At the HLE17 level, CSe2 (space group P42/mnm) (at 3 GPa) (remark: doubtful) shows a hole effective mass (harmonic mean over directions) of 0.678 m₀.
According to vdW-DF, tetragonal Pb4SnS2Te3 (space group I4mm) has a calculated direct band gap of 0.262 eV.
According to r2SCAN+rVV10, monoclinic RbSeO2F (space group P21/m) (under biaxial strain of -0.8% in the (001) plane) has a calculated band gap of 4.12 eV.
At the DFT-LDA level, triclinic Ga4Na4As3P (space group P1) (remark: doubtful: it includes the strain energy of another functional's geometry) shows a formation energy from the elements of -0.38 eV atom⁻¹.
At the r2SCAN+D3(BJ) level, monoclinic GaIn2BiTe6 (space group Cm) shows a density of 6.413 g cm⁻³, an average nearest-neighbor distance of 2.797 angstrom, a lattice parameter a of 21.39 angstrom, a cell length b of 4.236 angstrom, a lattice constant c of 7.302 angstrom and an angle between the a and c axes of the conventional cell of 94.13 deg.
At the GGA-PBEsol level, cubic HgPdZrMg (space group F-43m) shows a c44 of 51.23 GPa, a ν_VRH of 0.370, an aggregate compressional wave velocity V_P of 4.122 km s⁻¹, a S-wave velocity of the polycrystalline material of 1.873 km s⁻¹ and an elastic-constant Debye temperature T_D of 237.7 K.
According to WC, tetragonal HgCdMg2Te4 (space group I-4) (+3% equibiaxial strain in (001), other strain components zero) has a m_e* of 0.10 m₀.
At the GGA-PBEsol level, orthorhombic Cu4Ti2HfSi4 (space group Imm2) (under biaxial strain of -0.5% in the (010) plane) shows a mean density of states in a window of roughly ±0.4 eV centred on E_F of 0.511 states/eV per atom, an energy relative to the unstrained structure of 0.866 meV per atom and a direction-averaged in-plane stress σ_ip (positive for tension) of -1.477 GPa.
At the PET-MAD-S 1.6 (machine-learned potential) level, tetragonal BePb3S4 (space group P4/mmm) (remark: without LO-TO splitting) shows an ω_max(Γ) of 667 cm^-1.
According to DFT-LDA, rhombohedral COSe (space group R3m) (under biaxial strain of +1.5% in the (10-10) plane) has a volume of 20.2 Å³ per atom.
According to HSE, kesterite ZnCu2GeTe4 (at a pressure of 3 GPa) has a calculated band gap of 0.61 eV.
According to GGA-PBEsol, Cd3Mg3SSe5 (space group Cm) has a formation energy from the elements of -0.90 eV atom⁻¹.
According to DFT-LDA, tetragonal GaAl2P2As (space group I4mm) (remark: doubtful: it includes the strain energy of another functional's geometry) has a formation energy from the elements of -0.23 eV atom⁻¹.
According to GGA-PBEsol, hexagonal SnCu3 (space group P63/mmc) has a volume of 13.9 Å³ per atom. In experiments on SnCu3 (Cmcm), the volume is 14.29 Å³/atom (293 K, diffraction).
At the PET-MAD-S 1.6+D3(BJ) (machine-learned potential) level, CCl3F (space group Pnma) shows a formation energy from the elements of -0.73 eV atom⁻¹.
At the r²SCAN level, tetragonal TiZrPb2O6 (space group P4/mmm) shows a density of 8.067 g cm⁻³, an average nearest-neighbor distance of 2.149 angstrom, a lattice parameter a of 4.072 angstrom, a lattice constant c of 8.061 angstrom and an average Pb-site bond length (12 nearest neighbors) of 2.871 angstrom.
According to r²SCAN, tetragonal ZnSnPb2S4 (space group P4/mmm) (remark: doubtful) has a m_e* of 0.42 m₀.
At the HSE level, Sr2CdO2I2 (space group C2/m) shows a calculated direct band gap of 4.405 eV.
At the r2SCAN+rVV10 level, CaNb2In4 (space group I4/mmm) shows a mean density of states in a window of roughly ±0.2 eV centred on E_F of 0.555 states/eV per atom.
According to DFT-LDA, cubic AuTi (space group Pm-3m) (cell parameters taken from WAu) (remark: doubtful) has a mean density of states in a window of roughly ±0.2 eV centred on E_F of 1.742 states/eV per atom.
At the r2SCAN+D3(BJ) level, monoclinic C20H18 (space group C2) (under biaxial strain of +1.2% in the (001) plane) shows a calculated band gap of 3.11 eV.
According to PET-MAD-S 1.6+D3(BJ) (machine-learned potential), Hf4SnS3Se7 (space group P3m1) (remark: without LO-TO splitting) has an ω_max(Γ) of 337 cm^-1.
According to HSE, monoclinic Al2WTi2 (space group C2/m) has a volume of 15.9 Å³ per atom.
At the SevenNet-0 (machine-learned potential) level, tetragonal RuSr2LiO6 (space group I4/m) shows a formation energy from the elements of -1.91 eV atom⁻¹.